DFT results

Q: What does LDA give for As_{Te} (site 1 of 2) in Mo1 Se1 Te1 (space group Pmn2₁, No. 31) (As doping level: 12.5%)?
A: The D(E) averaged from about 0.4 eV below to about 0.4 eV above E_F is 0.328 states/eV per atom.

Q: What does BLYP give for V_{Au}⁰ in Au1 Zn1 (space group P6₃/mmc, No. 194) (supercell size: 32 atoms) (remark: doubtful: the k-mesh, or the interpolation on it, may be too coarse)?
A: The D(E) averaged from about 0.4 eV below to about 0.4 eV above E_F is 0.272 states/eV per atom.

Task: estimate the r2SCAN result for a neutral Ga vacancy in ScGaAl2P4 (space group P4/mmm) (under +3% of biaxial strain in the (001) plane, 32-atom cell).
Answer: D(E) averaged from about 0.4 eV below to about 0.4 eV above E_F 0.335 states/eV per atom

Q: What does LDA give for Bᵢ⁰ in AlB2-type ZrB₂ (supercell size: 24 atoms)?
A: The D(E) averaged from about 0.4 eV below to about 0.4 eV above E_F is 0.158 states/eV per atom.

Q: What does PBEsol give for BaFe2Se3 (space group Pnma) (remark: not the ground state)?
A: The D(E) averaged from about 0.4 eV below to about 0.4 eV above E_F is 0.798 states/eV per atom, the spin polarisation of the electronic states near the Fermi level is -6.81 % and the largest atomic spin magnetic moment is 2.414 Bohr magnetons.
As measured, it has an ordered moment of 2.8 μB (orthorhombic Pnma, powder, for Fe, neutron scattering).

Q: What does PBEsol give for fct CoPt?
A: The D(E) averaged from about 0.4 eV below to about 0.4 eV above E_F is 1.124 states/eV per atom, the spin polarisation of the electronic states near the Fermi level is -59.88 % and the largest atomic spin magnetic moment is 1.948 Bohr magnetons.
Experimentally, it has an ordered moment of 1.7 μB (for Co, on a powder).

Q: What does PBEsol give for O3 Os1 (space group Pm3̄m, No. 221) (remark: doubtful)?
A: The D(E) averaged from about 0.4 eV below to about 0.4 eV above E_F is 0.374 states/eV per atom.

Task: estimate the LDA result for Bi substituting for Ge (site 4 of 6) in SnGe6Pb (space group P3m1) (1 in 24).
Answer: D(E) averaged from about 0.4 eV below to about 0.4 eV above E_F 0.188 states/eV per atom

Q: What does r2SCAN give for Cd_{Al} (next to 9 Al and 3 Mo) in Al5 Mo1 (space group P1̄, No. 2) (1/30 substitution)?
A: The D(E) averaged from about 0.4 eV below to about 0.4 eV above E_F is 0.204 states/eV per atom.

Q: What does PW91 give for Ga4Al4P3N5 (space group I-42m) (remark: doubtful)?
A: The D(E) averaged from about 0.4 eV below to about 0.4 eV above E_F is 0.038 states/eV per atom.

Task: estimate the PBEsol result for Ag1 Au1 (space group P4/mmm, No. 123).
Answer: D(E) averaged from about 0.4 eV below to about 0.4 eV above E_F 0.262 states/eV per atom, shear modulus (VRH average) 35.02 GPa, Hill-averaged Young's modulus 97.35 GPa and alloy formation energy referenced to the Fm3̄m phases of gold and silver -62.97 meV per atom

Task: estimate the LDA result for Pt2SSe2Te (space group Pm).
Answer: D(E) averaged from about 0.4 eV below to about 0.4 eV above E_F 0.292 states/eV per atom

Task: estimate the PBEsol result for Mo2 W1 (space group C2/m, No. 12).
Answer: D(E) averaged from about 0.4 eV below to about 0.4 eV above E_F 0.576 states/eV per atom

Task: estimate the BLYP result for Ta substituting for Nb in NbS (space group P-6m2) (25% Ta).
Answer: D(E) averaged from about 0.4 eV below to about 0.4 eV above E_F 0.677 states/eV per atom

Task: estimate the PBEsol result for O_{N} (site 1 of 2) in tetragonal Nb₄N₃ (O doping level: 6.67%).
Answer: D(E) averaged from about 0.4 eV below to about 0.4 eV above E_F 0.386 states/eV per atom

Task: estimate the LDA result for V_{Co}⁰ in Co1 Ni1 Si4 (space group R3̄m, No. 166) (supercell size: 24 atoms).
Answer: D(E) averaged from about 0.4 eV below to about 0.4 eV above E_F 0.254 states/eV per atom

Q: What does WC give for Zn_{Al} in Al1 N1 Ti2 (space group P6₃/mmc, No. 194) (Zn doping level: 25%)?
A: The D(E) averaged from about 0.4 eV below to about 0.4 eV above E_F is 0.448 states/eV per atom.

Task: estimate the PBE result for Si_{C}⁰ in C3 Ge1 Si4 (space group P4̄3m, No. 215) (supercell size: 64 atoms).
Answer: D(E) averaged from about 0.4 eV below to about 0.4 eV above E_F 0.119 states/eV per atom

Q: What does MS2 give for V_{Si}⁰ (site 1 of 2) in C3 Nb1 Si2 (space group P3m1, No. 156) (supercell size: 24 atoms) (remark: doubtful)?
A: The D(E) averaged from about 0.4 eV below to about 0.4 eV above E_F is 0.380 states/eV per atom.

Task: estimate the PBEsol result for O_{N} in As1 In2 N1 (space group P3m1, No. 156) (1/9 substitution).
Answer: D(E) averaged from about 0.4 eV below to about 0.4 eV above E_F 0.200 states/eV per atom

Task: estimate the PBE+D3(BJ) result for ordered Zr₀.₅Ti₀.₅Se₂ (space group P2/m, No. 10).
Answer: D(E) averaged from about 0.4 eV below to about 0.4 eV above E_F 0.256 states/eV per atom

Q: What does r2SCAN+D3(BJ) give for K4 P2 Sb1 (space group Cmcm, No. 63)?
A: The D(E) averaged from about 0.4 eV below to about 0.4 eV above E_F is 0.240 states/eV per atom.

Task: estimate the SCAN result for hexagonal FeGe (space group P6/mmm).
Answer: D(E) averaged from about 0.4 eV below to about 0.4 eV above E_F 0.572 states/eV per atom, spin polarisation of the electronic states near the Fermi level -1.83 % and largest atomic spin magnetic moment 2.201 Bohr magnetons
In experiments on it, the ordered moment is 1.67 μB (hexagonal, for Fe, 4.2 K).

Task: estimate the PBE result for Sc_{Nb} (site 1 of 2) in C3 Nb2 Ta3 V1 (space group P3m1, No. 156) (1/8 substitution).
Answer: D(E) averaged from about 0.4 eV below to about 0.4 eV above E_F 0.472 states/eV per atom